DFT results

Cs2InTlH6 (space group Fm-3m) by DFT-PBEsol (remark: doubtful: the k-mesh, or the interpolation on it, may be too coarse) -> lattice constant a 8.852 Å
ordered W₀.₅Mo₀.₅N (space group P6₃/mmc) by DFT-PBEsol -> lattice constant a 2.832 Å, lattice constant c 11.42 Å
ordered In₀.₈Al₀.₂As₀.₂Sb₀.₈ (space group Cm), Hg dopant on an In site (site 1 of 4), 1 in every 12 substituted by DFT-r2SCAN -> lattice constant a 7.805 Å, lattice constant b 4.529 Å, lattice constant c 18.63 Å, mean distance from the doped site to its 4 nearest neighbours 2.780 Å, change in volume per atom -0.488 %
ordered PbHf₀.₅Ti₀.₅O₃ (space group Pmm2) by DFT-PBE -> lattice constant a 4.060 Å, lattice constant b 8.015 Å, lattice constant c 4.302 Å
PtK₂C₂ (space group P-3m1), N dopant on a C site, 1 in every 12 substituted by DFT-r2SCAN -> lattice constant a 5.141 Å, lattice constant c 5.186 Å, mean distance from the doped site to its nearest neighbour 1.209 Å, change in volume per atom 0.171 %
ZrO2 (space group P-3m1), N substituting for O, 8.33% N by r²SCAN+D3(BJ) -> lattice constant a 3.278 Å, lattice constant c 4.551 Å, mean distance from the doped site to its 3 nearest neighbours 2.187 Å, change in volume per atom 0.325 %
orthorhombic caesium aluminium hydride by DFT-PBE -> lattice constant a 10.02 Å, lattice constant b 6.129 Å, lattice constant c 8.004 Å; vs expt.: a = 9.885, b = 6.159, c = 7.918 Å (neutron powder diffraction, on the paper's own axes)
Li2TaNbO6 (space group R3), Zn substituting for Li (site 1 of 2), 1 in 8 by DFT-PBE -> lattice constant a 5.206 Å, lattice constant c 13.97 Å, mean distance from the doped site to its 6 nearest neighbours 2.197 Å, change in volume per atom 0.809 %
Mg₂KAsS (space group I-4m2) by DFT-PBE -> lattice constant a 4.550 Å, lattice constant c 14.47 Å, density 2.159 g/cm³, mean distance to the nearest neighbour 2.587 Å, mean distance from K to its 4 nearest neighbours 3.217 Å
elemental lead (space group Fm-3m) by DFT-PBEsol -> lattice constant a 4.935 Å, density 11.45 g/cm³, mean distance to the nearest neighbour 3.489 Å, mean distance from Pb to its 12 nearest neighbours 3.489 Å; vs expt.: a = 4.95 Å (fcc (A1), 293 K, 99.99% purity, X-ray diffraction), density 11.3 g/cm³ (fc cubic, 293 K)
ordered GaTe₀.₅Se₀.₅ (space group P-6m2), Sb dopant on a Te site, 1 in every 8 substituted by PBE+D3(BJ) -> lattice constant a 3.934 Å, lattice constant c 16.26 Å, mean distance from the doped site to its 3 nearest neighbours 2.619 Å, change in volume per atom -1.078 %
ordered InAs₀.₅Sb₀.₅ (space group P-4m2), Al dopant on an In site, 1 in every 16 substituted by DFT-PBE -> lattice constant a 4.511 Å, lattice constant c 6.412 Å, mean distance from the doped site to its 4 nearest neighbours 2.624 Å, change in volume per atom -1.281 %
NiCoFe₂ (space group P4/mmm), Au dopant on a Co site, doped with 25% gold by DFT-PBEsol -> lattice constant a 3.571 Å, lattice constant c 3.520 Å, mean distance from the doped site to its 12 nearest neighbours 2.567 Å, change in volume per atom 4.410 %
ordered Hg₀.₂Mg₀.₈S (space group Cm) by DFT-r2SCAN -> lattice constant a 7.009 Å, lattice constant b 4.047 Å, lattice constant c 16.57 Å
Ru2Fe2PdNi3 (space group P4mm), Ag substituting for Ni (site 2 of 3), 16.7% Ag by DFT-PBE -> lattice constant a 2.608 Å, lattice constant c 15.21 Å, mean distance from the doped site to its 12 nearest neighbours 2.686 Å, change in volume per atom 3.312 %
C40 TaSi2 (space group P6422) by DFT-PBEsol -> lattice constant a 4.765 Å, lattice constant c 6.555 Å, density 9.165 g/cm³, mean distance to the nearest neighbour 2.566 Å, shortest distance between two atoms 2.550 Å; vs expt.: a = 4.782, c = 6.565 Å (CrSi2 type), density 9.14 g/cm³ (given as specific gravity)